cubic Tl$_{3}$TaS$_{4}$ [I-43m] by B3LYP -> formation enthalpy -0.90 eV atom⁻¹
β-Ti$_{3}$Au [Pm-3n] by vdW-DF3-opt2 -> formation enthalpy -0.39 eV atom⁻¹
gamma′-Ni$_{3}$Al [Pm-3m] by r2SCAN+rVV10 -> formation enthalpy -0.42 eV atom⁻¹ [experiment: formation enthalpy = -36.6 kcal/mol (L1_2)]
C14 ScFe$_{2}$ [P6$_{3}$/mmc] by revTPSS -> formation enthalpy -0.20 eV atom⁻¹
CsCl-type RhGa by DFT (LDA) -> formation enthalpy -0.71 eV atom⁻¹ [experiment: formation enthalpy = -146.4 kJ/mol (powder, high-temperature direct synthesis calorimetry)]
orthorhombic BaH$_{2}$ [Pnma] by PET-OMat (a learned potential that was trained on PBE), at its own relaxed structure and not DFT's -> formation enthalpy -0.49 eV atom⁻¹ [experiment: formation enthalpy = -172 kJ/mol (α, PbCl2 type, 298 K)]
EuCd2P2 [P-3m1] by hybrid DFT (HSE06) -> formation enthalpy -0.71 eV atom⁻¹
hexagonal ZrIrSn [P-62c] by rev-vdW-DF2 -> formation enthalpy -0.76 eV atom⁻¹
β-CoAl by DFT (PBE) -> formation enthalpy -0.59 eV atom⁻¹ [experiment: formation enthalpy = -26.4 kcal/mol (298 K)]
orthorhombic Ba$_{2}$YGaTe$_{5}$ [Cmc2$_{1}$] by DFT (PBE) -> formation enthalpy -1.32 eV atom⁻¹
orthorhombic Ba$_{2}$HgS$_{5}$ [Pnma] by r2SCAN+D3 -> formation enthalpy -1.39 eV atom⁻¹
hexagonal CsTi$_{3}$Bi$_{5}$ [P6/mmm] by RPBE -> formation enthalpy -0.31 eV atom⁻¹
CsCl-type IrAl by DFT (LDA) -> formation enthalpy -0.95 eV atom⁻¹ [experiment: formation enthalpy = -185.5 kJ/mol (powder, direct synthesis calorimetry)]
cubic Cd$_{4}$As$_{2}$I$_{3}$ [Pa-3] by DFT (LDA) -> formation enthalpy -0.30 eV atom⁻¹
tetragonal Ce$_{8}$Sb$_{2}$S$_{15}$ [I4$_{1}$cd] by DFT (PBEsol) -> formation enthalpy -1.66 eV atom⁻¹
α-Li$_{3}$BO$_{3}$ by B3LYP -> formation enthalpy -2.52 eV atom⁻¹